DFT results

formula, space group, case, functional, remark, calculated energy band gap [eV], experimental value
orthorhombic Al2Ga5InP2As6, #42, -, HSE06, -, 1.64, -
orthorhombic VHgS2, #26, nonmagnetic calculation, HSE06+D3(BJ), -, 0.00, -
monoclinic SnMo2ZrSe8, #10, 4 GPa, SCAN+rVV10, -, 0.00, -
FePd2Cu, I4/mmm, spins up-up-down-down, HSE06, -, 0.00, -
monoclinic HgAu2GeTe2S2, #5, -, vdW-DF3-opt2, -, 0.00, -
orthorhombic Al6Ir3Co3Ta4, #42, "Fmm2 ordering, 75% unlike pairs", MS-B86bl, -, 0.00, -
rhombohedral B2AsN, #160, -, r²SCAN+SOC, -, 0.00, -
tetragonal Zn4CdO5, #139, -1% isotropic strain within the (001) plane, PBEsol, -, 0.00, -
monoclinic SnCdAg2TeS2Se, #8, +1.2% axial strain in the [010] direction, PBEsol, -, 0.00, -
rhombohedral ZrHf3S8, #166, +2.4% axial strain in the [1-100] direction, SCAN0, "doubtful: the step to a band edge, which was taken from another method's bands, may not hold here", 2.69, -
Fe2Rh2Pd3, R3m, -, HSE06, -, 0.00, -
tetragonal In5P2AsSb2, #119, -, r²SCAN, doubtful: the gap is so narrow that the bands may be crossed or inverted, 0.10, -
orthorhombic Ga2Ca5P4, #64, 6 GPa, r²SCAN, -, 0.00, -
tetragonal Cs2Cd2SbBi, #99, -, HSE12, -, 0.00, -
AgAuCdSiSe4, I-4, -, vdW-DF3-opt1, -, 0.00, -
rhombohedral VNbCu2O6, #146, -4.5% axial strain in the [0001] direction, r²SCAN0, -, 2.33, -
tetragonal Mn5Sr5O13, #83, -, PBEsol+DMFT, not the ground state, 1.16, -
monoclinic Sn3SSeTe, #5, "C2 ordering, 71% unlike pairs", r²SCANh, -, 0.38, -
monoclinic WMo2Nb3C2N4, #8, -, PBEsol, -, 0.00, -
PtCoO2, R-3m, "-3% uniaxial strain along [1-100], other dimensions held", r²SCAN, -, 0.00, "unstrained PtCoO2 (delafossite 3R, R-3m): band gap 0 eV (metallic, no gap)"
trigonal MoW5N6, #156, +1% isotropic strain within the (0001) plane, WC, -, 0.00, -
hexagonal AlAuSc, #189, -, HSE12s, -, 0.00, -
Ba2TlNbO6, R-3, -, rev-vdW-DF2, -, 2.23, -
trigonal GeGaBiSe, #156, -, HSE06+D3(BJ), -, 0.47, -